Computed values

[PBEsol] L10 PdZn (P4/mmm), -2% strain applied along the [100] axis (remark: without LO-TO splitting): highest Γ-point phonon frequency = 217 1/cm
[LDA] ScB3N4 (Pmm2), constrained to the AlB3N4 lattice: density of states N(E) averaged over approximately EF ± 0.2 eV = 0.166 states/eV per atom
[PBEsol] β-Si3N4 (P63/m), +1% uniaxial strain along [0001]: computed min. direct gap = 4.232 eV; vs lab value: unstrained Si3N4 (Fd-3m): band gap 4.85 eV (powder, soft X-ray emission and absorption)
[PBEsol] InBN2 (P-4m2): average volume per atom = 9.9 Å³ per atom